We ran SevenNet-l3i5 (machine-learned potential) on Ge2Si2C (Imm2) (remark: doubtful: it relaxed to a cell whose proportions differ from the given one's by over 8%) and found that its energy of formation is 0.30 eV per atom.
When Pd substituting for Ga in Ga2S2Te (I41md) (1 in 12) is calculated with TASK, the net spin moment of the cell is 1 μB and the largest spin moment on one atom is 0.357 μB.
When ZrPtNiPd3 (R3m) is calculated with SevenNet-l3i5 (machine-learned potential), the volume is 16.0 Å³ per atom.
We ran DFT-HSE06 on a neutral Si vacancy defect (v_Si) (site 1 of 5) in Sn3Si5C2Ge6 (P1) (32-atom host supercell) and found that its theoretical gap between filled and empty levels is 0.000 eV.
When the (1 1 1) surface of Ni6In2N (Fm-3m) (film thickness 8.7 Å) is calculated with r²SCAN+rVV10, the density of states within about 0.2 eV of the Fermi level is 0.696 states/eV per atom.
We ran HISS on a S-for-Te substitution (S_Te) in Cu2CdGeSe3Te (Cm) (site fraction 1/4) and found that its theoretical widest gap near the Fermi level is 1.179 eV and its theoretical gap between filled and empty levels is 1.179 eV.
We ran DFT-HSE06 on a neutral O vacancy defect (v_O) (site 4 of 4) in α-NbO2 (I4_1/a) (48-atom host supercell, Nb-rich regime) (remark: doubtful: it includes the strain energy of another functional's geometry) and found that its defect formation energy is 2.10 eV.
When a Ti-for-Ru substitution (Ti_Ru) in RuCuO4 (Pnc2) (site fraction 1/4) is calculated with HISS (remark: doubtful: the cells may be in different spin or electronic states, so their differences needn't come from the stated change), the net spin moment of the cell is 2 μB.
We ran MS0 on ScInGaAlO6 (R3) and found that its volume is 10.4 Å³ per atom.
We ran DFT-HSE06 on a neutral As-on-Ga antisite defect (As_Ga) in GaAlAsSb (P-4m2) (32-atom host supercell) and found that its theoretical gap between filled and empty levels is 0.102 eV.
We ran M08-SO on Ba2V3O9 (P2_1) and found that its theoretical gap between filled and empty levels is 6.940 eV and its largest spin moment on one atom is 1.072 μB.
We ran DFT-HSE06 on Ni substituting for Hf in rock-salt HfC (Fm-3m) (1 in 16) and found that its density of states within about 0.4 eV of the Fermi level is 0.108 states/eV per atom.
When B substituting for C in Ti4SiC2S (P-6m2) (1 in 8) is calculated with DFT-r2SCAN, the lattice constant a is 3.139 Å, the lattice constant c is 11.99 Å, the mean distance from the doped site to its 6 nearest neighbours is 2.178 Å and the change in volume per atom is 0.816 %.
We ran DFT-PBEsol on the (1 1 0) surface of B2 RhZn (film thickness 6.3 Å) and found that its surface energy is 2.02 J/m².
When AlAsSiS (P3m1) is calculated with HSE06+D3, the theoretical band gap is 1.93 eV.
When Cr5Al (Cmmm) is calculated with DFT-r2SCAN (remark: doubtful), the volume is 13.3 Å³ per atom.
When a neutral As-on-Gd antisite in GdZnAsO (P4/nmm) (32-atom cell, from the pure elements) is calculated with DFT-r2SCAN, the defect formation energy is 6.80 eV.
When Ge2TeSe (P4/mmm) is calculated with rev-vdW-DF2, the bulk modulus is 54 GPa. Measurements on Ge2TeSe (alloy, R3m) find a bulk modulus of 43 GPa (synchrotron powder XRD in a diamond anvil cell).
When a neutral Ge vacancy (site 4 of 10) in SnGe10Si (Cm) (36-atom cell, from the pure elements) is calculated with DFT-r2SCAN (remark: doubtful), the defect formation energy is 2.51 eV.
When a neutral Ga vacancy defect (v_Ga) (6-fold site) in Ni6ZnGa8 (R-3) (relative to the pure elements, supercell of 30 atoms) is calculated with DFT-HSE06 (remark: doubtful: it includes the strain energy of another functional's geometry), the defect formation energy is 2.48 eV.
When Ag4AlGa3Te8 (P1) is calculated with DFT-r2SCAN, the energy of mixing from AgGaTe2 and AgAlTe2 in the P21/c structure is 0.658 meV/atom.
We ran DFT (LDA) on a neutral O interstitial defect (O_i) in ScCoBN (P4/nmm) (32-atom host supercell) and found that its density of states within about 0.4 eV of the Fermi level is 0.339 states/eV per atom.
When TiSiO4 (I4_1/a) is calculated with LAK, the theoretical band gap is 3.03 eV.
When the (0 0 1) surface of Ba2InO4 (I4/mmm) (film thickness 6.6 Å) is calculated with DFT-r2SCAN, the density of states within about 0.2 eV of the Fermi level is 1.215 states/eV per atom.
When a 2D slab of NiO2 (P6_3mc) (2 layers thick) is calculated with PET-MAD-S 1.6+D3(BJ) (machine-learned potential), the cleavage energy is 0.32 J/m².
We ran r²SCAN+D3(BJ)-ATM on a F-for-O substitution (F_O) (site 3 of 3) in Ba2LaRuO6 (P-1) (site fraction 1/24) (remark: not the ground state) and found that its net spin moment of the cell is 11 μB and its largest spin moment on one atom is 1.724 μB.
We ran DFT-r2SCAN on a Bi-for-Sn substitution (Bi_Sn) (site 2 of 5) in Sn5Ge8Si (Cm) (site fraction 1/15) and found that its lattice constant a is 7.365 Å, its lattice constant b is 4.244 Å, its lattice constant c is 24.48 Å, its mean distance from the doped site to its 4 nearest neighbours is 2.733 Å and its change in volume per atom is 1.110 %.
When Ti2Al3 (P4/m) is calculated with DFT-PBEsol, the lowest optical phonon at the zone centre (negative if imaginary) is 186.3 cm⁻¹.
We ran r²SCAN+rVV10 on a neutral H vacancy defect (v_H) (site 2 of 3) in CoCNO2H5Cl2 (C2/c) (48-atom host supercell) and found that its mean outward shift of the defect site's first shell of neighbours is -0.037 Å and its largest shift of a host atom is 0.252 Å.
When a Ge-for-Al substitution (Ge_Al) in AgAlSSe (I2_12_12_1) (site fraction 1/8) is calculated with DFT-r2SCAN, the lattice constant a is 5.770 Å, the lattice constant b is 5.979 Å, the lattice constant c is 10.71 Å, the mean distance from the doped site to its 4 nearest neighbours is 2.467 Å and the change in volume per atom is 1.172 %.
We ran DFT-HSE06 on Ni5Sn (Cmmm) (remark: doubtful) and found that its net moment is 0.57 μB per atom.
When the (001) surface of Y2AgSe (Cmcm) (8.3 Å film) is calculated with DFT-HSE06, the work function is 3.19 eV.